First-principles data

When CrFeO3 (R3c, #161) is calculated with HSE, the calculated min. direct gap is 3.180 eV and the largest single-site spin moment (m_max) is 4.140 μ_B. As measured, CrFeO3 (alloy, R-3c) has a band gap of 1.67 eV (diffuse reflectance at room temperature). We ran B3PW91 on zinc-blende GaP (F-43m) and found that its calculated min. direct gap is 2.722 eV. As measured, it has a smallest direct gap of 2.77 eV (298 K, spectroscopic ellipsometry). We ran HSE06@PBE on cubic perovskite CsPbF3 and found that its calculated min. direct gap is 3.664 eV. We ran HSE on OsRuAs4 (P2/m, #10) (+1.5% uniaxial deformation along [001], cell otherwise fixed) (remark: doubtful: the step to a band edge, which was taken from another method's bands, may not hold here) and found that its calculated min. direct gap is 1.565 eV. We ran HSE06@PBE on LiAuS (Fddd, #70) and found that its calculated min. direct gap is 2.143 eV. When vacancy-ordered double perovskite Cs2TeCl6 (Fm-3m, #225) (biaxial ε∥ = -1%, (001) plane) is calculated with HSE06@PBE, the calculated min. direct gap is 3.633 eV. When cubic BaZrO3 is calculated with MS2, the calculated min. direct gap is 3.741 eV. As measured, BaZrO3 (Pm-3m) has a smallest direct gap of 5.3 eV (cubic perovskite, Γ-Γ). When MgZnAl4O8 (F-43m) (-3% uniaxial strain along [001]) is calculated with PBE0@PBE, the calculated min. direct gap is 6.946 eV. We ran DFT-LDA on wurtzite InP and found that its calculated min. direct gap is 0.566 eV. In experiments on InP (P63mc), the band gap is 1.42 eV (nanostructure, 300 K, photoluminescence). When Cs2Al2SO3 (R-3m, #166) is calculated with LAK, the calculated min. direct gap is 4.411 eV. We ran r²SCAN on anti-CdCl2-type Cs2O (R-3m, #166) (biaxial ε∥ = -1.5%, (0001) plane) and found that its calculated min. direct gap is 1.841 eV. Experimentally, unstrained Cs2O (R-3m) has a smallest direct gap of 2.2 eV (powder, 4.2 K, optical absorption). We ran HSE on MgZn2O3 (I-4m2) (+2.4% biaxial strain in the (001) plane, other dimensions held) and found that its calculated min. direct gap is 3.026 eV. Measurements on MgZn2O3 (alloy, P63mc) find a band gap of 3.99 eV (film, optical transmission). We ran GW (G₀W₀@PBE) on Mg3PCl3 (Pm-3m) and found that its calculated min. direct gap is 3.866 eV. When InGaAl2N4 (P3m1, #156) (+3% uniaxial deformation along [0001], cell otherwise fixed) is calculated with DFT-LDA, the calculated min. direct gap is 0.903 eV. We ran GGA-PBE on alpha-Si3N4 (P31c) (-2.4% biaxial strain in the (0001) plane) and found that its calculated min. direct gap is 5.117 eV. As measured, unstrained Si3N4 (P31c) has an optical gap of 5.6 eV (powder, diffuse reflectance edge). We ran r²SCAN on Hg2ZnTe3 (I-4m2) (remark: doubtful: the gap is so narrow that the bands may be crossed or inverted) and found that its calculated min. direct gap is 0.097 eV.